HfPtAuCu (space group I-4m2, no. 119) | DFT-PBEsol | bulk modulus K 194 GPa
alpha-titanium, -2.4% biaxial strain parallel to (10-10) | DFT-PBEsol | average volume per atom 16 A^3/atom; vs experiment: unstrained Ti (P63/mmc): volume 17.66 Å³/atom (diffraction)
Ni5ZnAl2 (space group Cmmm, no. 65) | SevenNet-l3i5 (machine-learned potential) (remark: without LO-TO splitting) | ω_max(Γ) 324 cm-1
SrAgBi (space group I41md), at 4 GPa | DFT-PBEsol (remark: without LO-TO splitting) | ω_max(Γ) 179 cm-1
SrMgAgSi2 (space group I-4m2, no. 119) | DFT-r2SCAN | density of electronic states g(E) within roughly 0.2 eV on either side of the Fermi level 0.208 states/eV per atom | directionally averaged bare plasma frequency 4.300 eV | ħω_p,ab 4.432 eV | Drude plasma frequency for light polarized along c 4.023 eV | (ρλ)_avg over directions 22.82 10⁻¹⁶ Ω m² | in-plane ρλ product 22.42 10⁻¹⁶ Ω m²
BaCuSn (space group P4/nmm, no. 129) | WC | density of electronic states g(E) within roughly 0.2 eV on either side of the Fermi level 0.640 states/eV per atom
Ti2WB6 (space group R-3m, no. 166) | AM05 | density of electronic states g(E) within roughly 0.2 eV on either side of the Fermi level 0.251 states/eV per atom
Ca2In3GaTe8 (space group Pm, no. 6) | DFT-PBEsol | bulk modulus K 29 GPa